First-principles data

Ge4SnSiN8 [P1], neutral N vacancy (site 2 of 8), 28-atom cell
functional: r2SCAN+D3(BJ)
largest spin moment on one atom: 0.181 μB

hexagonal MoNbS₈W₂ [P6̄m2, No. 187]
functional: GFN1-xTB (tight binding)
remark: doubtful: it relaxed to a cell whose proportions differ from the given one's by over 8%
density of states within about 0.4 eV of the Fermi level: 0.241 states/eV per atom
shear modulus (Hill average): 27.19 GPa
Young's modulus (Hill average): 70.64 GPa
elastic constant C11: 167.5 GPa
elastic constant C12: 40.60 GPa
elastic constant C13: 14.23 GPa

tetragonal B₂CoIr₅Mg₂ [P4/mbm, No. 127]
functional: r2SCAN+rVV10
net magnetic moment: 0.29 μB per atom

Cu2Sb-type manganese aluminum germanide
functional: DFT (r2SCAN)
density of states within about 0.2 eV of the Fermi level: 0.344 states/eV per atom
spin polarisation near the Fermi level: 40.45 %
largest spin moment on one atom: 2.432 μB
measured: ordered moment 1.4 μB (powder, for Mn, neutron diffraction)

NiAs-type vanadium phosphide [P6₃/mmc, No. 194]
functional: MS2
density of states within about 0.2 eV of the Fermi level: 0.582 states/eV per atom
mean Fermi velocity: 2.443 10⁵ m/s

orthorhombic Cs₂S₃ (dicesium trisulfide) [Cmc2₁, No. 36], substitutional As impurity at the S site (As_S) (7-fold site), 5.56% As substitution
functional: DFT (PBEsol)
lattice constant a: 7.603 Å
lattice constant b: 11.06 Å
lattice constant c: 7.977 Å
mean distance from the doped site to its nearest neighbour: 2.187 Å
change in volume per atom: 1.781 %

monoclinic zinc tungstate
functional: HSE06@PBE
calculated smallest direct gap: 4.674 eV

Ge2Sb4Se3Te5, neutral Sb vacancy (site 2 of 4) in a sheet, 28-atom cell
functional: DFT (LDA)
calculated widest gap near the Fermi level: 0.517 eV
calculated gap between filled and empty levels: 0.000 eV